DFT results

| Formula | Space group | Case | Functional | Remark | Computed energy band gap [eV] | measured |
|---|---|---|---|---|---|---|
| Ta5Ru | P4/mmm | - | HSE06 hybrid DFT | - | 0.00 | - |
| triclinic SnZn4Ge3N8 | P1, #1 | - | HSE06 hybrid DFT | - | 2.68 | - |
| triclinic ZrCs2Br3Cl3 | P1, #1 | - | DD-RSH-CAM | - | 5.79 | - |
| monoclinic Al2CaO4 | P21/m, #11 | +2.4% axial strain in the [100] direction | optB86b-vdW | - | 5.20 | - |
| tetragonal SnCaSe2 | P4/mmm, #123 | - | optB88-vdW | doubtful: the gap is so narrow that the bands may be crossed or inverted | 0.11 | - |
| trigonal Ag2Se | P-3m1, #164 | - | HSE03 | - | 0.00 | Ag2Se (P212121): band gap = 0.07 eV (approximate) |
| MgNb2Si2 | P4/mbm | on the lattice of MgMo2Si2 | HSE06 hybrid DFT | - | 0.00 | - |
| orthorhombic CuIrMoW | Pmmm, #47 | - | HSE12 | - | 0.00 | - |
| orthorhombic Al2YN3 | Imm2, #44 | - | HSEsol | - | 2.89 | - |
| orthorhombic Ag3Mo | Pmmm, #47 | - | r2SCAN+rVV10 | - | 0.00 | - |
| Ga2AlN3 | I-4m2 | - | evGW@r2SCAN | - | 4.40 | Ga2AlN3 (alloy, P63mc): band gap = 4.09 eV (film, photoluminescence peak) |
| Mg3Zn2O5 | I4/mmm | +5.4% shear strain between [001] and [100] | B3LYP | - | 4.39 | - |
| monoclinic HgCdBeS3 | Cm, #8 | - | HSE06 hybrid DFT | - | 2.07 | - |
| monoclinic Zn3Mg3S2Se4 | Cm, #8 | [010] axis strained by +2%, remaining dimensions unchanged | HSE06 hybrid DFT | - | 2.97 | - |
| InGa3P3Sb | Pm | - | PBE0 | - | 1.25 | - |
| monoclinic Ti4Bi2O11 | C2/m, #12 | +2% equibiaxial strain in (001) | DD-r2SCANH | - | 3.89 | unstrained Ti4Bi2O11 (monoclinic, C2/c): optical gap = 3.24 eV (powder, UV-Vis diffuse reflectance) |
| CdZnSi2SbP3 | P1 | at 8 GPa | revPBE0+SOC | - | 2.08 | - |
| orthorhombic ZnCa2Si | Amm2, #38 | - | HISS | - | 0.00 | - |
| GaAl2P2N | Imm2 | - | evGW0@r2SCAN | - | 1.90 | - |
| monoclinic Ir4Sb3AsTe4 | Cm, #8 | - | HSE06 hybrid DFT | doubtful | 0.39 | - |
| tetragonal GaIn2NSb2 | P-4m2, #115 | - | r2SCAN+rVV10+SOC | - | 0.00 | - |
| tetragonal InLi2 | I4/mmm, #139 | - | HSE06 hybrid DFT | - | 0.00 | - |
| hexagonal Pd3B | P6322, #182 | - | HSE06 hybrid DFT | - | 0.00 | Pd3B (Pnma): band gap = 0 eV (metallic, no gap) |
| orthorhombic Pd5Ta | Cmmm, #65 | - | HSE06 hybrid DFT | - | 0.00 | - |
| Ca5VO6 | C2/m | +1% uniaxial strain along [010] | HSE06 hybrid DFT | not the ground state | 2.78 | - |
| trigonal Al8HfTi3 | P3m1, #156 | - | DFT (PBEsol) | - | 0.00 | - |
| In3NAs2 | P3m1 | -2% biaxial strain in the (10-10) plane | MS0 | - | 0.00 | - |
| cubic V2ZnN4 | Fd-3m, #227 | lattice parameters set to ZnTa2N4 values | DFT (PBEsol) | - | 0.00 | - |
| A15 SnV3 | - | - | r2SCAN+D3(BJ) | - | 0.00 | band gap = 0 eV (A15, a metal, no gap) |
| CsLiI2 | P4/nmm | +3% uniaxial strain along [001], other dimensions held | evGW0@r2SCAN | - | 5.77 | - |
| trigonal Ge3Sn | P3m1, #156 | - | HSE06 hybrid DFT | - | 0.00 | - |
| ZB GaAs | - | shear strain of +6.75% between the [001] and [110] directions | N12-SX | - | 1.05 | unstrained GaAs (zincblende, F-43m): band gap = 1.4 eV |